When CrRh (space group Pmma, no. 51) is calculated with GGA-PBEsol (remark: without LO-TO splitting), the maximum zone-center phonon frequency (no LO-TO splitting) is 265 cm⁻¹. We ran r2SCAN+D3(BJ) on HfTiSnS₆ (space group Cm, no. 8) and found that its density is 4.586 g cm⁻³, its mean nearest-neighbour distance is 2.469 Å, its unit-cell parameter a is 13.31 Å, its lattice parameter b is 3.563 Å, its lattice constant c is 8.490 Å and its angle between the a and c axes of the conventional cell is 104.9 degrees. When bcc In is calculated with SCAN, the cell volume per atom is 26 Å³ per atom. Experimentally, In (I4/mmm) has a volume of 26.02 Å³/atom (diffraction). When Ba₃As₂S₈ (space group P3̄m1, no. 164) is calculated with PET-MAD-S 1.6+D3(BJ) (machine-learned potential), the cell volume per atom is 26 Å³ per atom. When Ni₃Co (space group P6₃/mmc, no. 194) (+2.4% biaxial strain in (0001), no Poisson relaxation) is calculated with MS-B86bl, the calculated E_gap is 0.0 eV. When NbCo₃Si₄ (space group R3, no. 146) is calculated with GGA-PBEsol, the density of electronic states g(E) within roughly 0.2 eV on either side of the Fermi level is 0.827 states/eV per atom. We ran RPA@r2SCAN on TiPtNiGa (space group F4̄3m, no. 216) and found that its formation energy per atom is -0.7 eV/atom. We ran DFT-LDA on Pb₃P₄ (space group P4̄3m, no. 215) (remark: doubtful: this method may have relaxed the cell to another structure than the given one) and found that its density of electronic states g(E) within roughly 0.2 eV on either side of the Fermi level is 0.651 states/eV per atom. We ran rev-vdW-DF2 on MgSe (space group R3̄m, no. 166) and found that its hole effective mass (harmonic mean over directions) is 0.883 m0. When Cu₃Bi (space group P6₃/mmc, no. 194) is calculated with r²SCAN, the calculated E_gap is 0.0 eV. When S₇O₆F₃₀ (space group R3̄, no. 148) is calculated with DD-r2SCANH, the calculated lowest direct bandgap is 8.661 eV. When Co3Pd4Ni (space group Pmm2) (+1% uniaxial strain along [010], other dimensions held) is calculated with PET-OMat-S (machine-learned potential), the energy relative to the unstrained structure is 1.148 meV atom⁻¹ and the longitudinal stress in uniaxial tension (+) or compression (−) is 2.739 GPa. We ran GGA-PBEsol on Ca₂LaRuO₆ (space group P1̄, no. 2) and found that its cell volume per atom is 14 Å³ per atom. We ran GGA-PBEsol on NaHf₂Cl₆ (space group P3̄1m, no. 162) and found that its formation energy per atom is -1.6 eV/atom. When PbMgSn3Se2Te3 (space group Amm2) (-1% biaxial strain in the (001) plane) is calculated with GGA-PBEsol (remark: doubtful), the energy relative to the unstrained structure is 2.843 meV atom⁻¹. When In₂Al₂STe₃ (space group P3m1, no. 156) (ε_biax = +1% in the (0001) plane) is calculated with HSE06+D3, the calculated lowest direct bandgap is 1.091 eV, the hole effective mass (harmonic mean over directions) is 0.358 m0, the energy relative to the unstrained structure is 1.582 meV atom⁻¹ and the average of the two in-plane principal stresses (tension taken as positive) is 0.795 GPa. When AlGaTe₂ (space group Cm, no. 8) (ε_biax = -1.5% in the (001) plane) is calculated with rVV10, the calculated lowest direct bandgap is 0.897 eV. We ran MACE-MPA-0 (machine-learned potential) on Mn₄FeRu₃Ni₄Al₄ (space group P4̄3m, no. 215) and found that its modulus of rigidity (Hill average) is 73.70 GPa, its E_VRH is 194.3 GPa, its single-crystal elastic constant C11 is 222.9 GPa, its single-crystal elastic constant C12 is 156.1 GPa, its single-crystal elastic constant C44 is 124.2 GPa and its Poisson's ratio (Voigt–Reuss–Hill average) is 0.318. When Ag2CdSiS2Se2 (space group C2) (+1.6% biaxial strain in the (001) plane) is calculated with HSE, the cell volume per atom is 24 Å³ per atom. When Cd₂Hg₂SSe₂Te (space group Amm2, no. 38) is calculated with GGA-PBEsol, the formation energy per atom is -0.4 eV/atom. When ZnAl2SnN4 (space group Pm) (+1% biaxial strain in the (001) plane) is calculated with DFT-LDA, the calculated lowest direct bandgap is 0.975 eV. We ran HSE06+D3 on LiCaCl₃ (space group Cmc2₁, no. 36) and found that its calculated lowest direct bandgap is 6.903 eV. We ran MS-PBEl on SrMg₄Ge₃ (space group P4/mmm, no. 123) and found that its cell volume per atom is 23 Å³ per atom. When Y₅LiIn₄ (space group P4/mmm, no. 123) (at 4 GPa) is calculated with SCAN, the density of electronic states g(E) within roughly 0.2 eV on either side of the Fermi level is 0.614 states/eV per atom.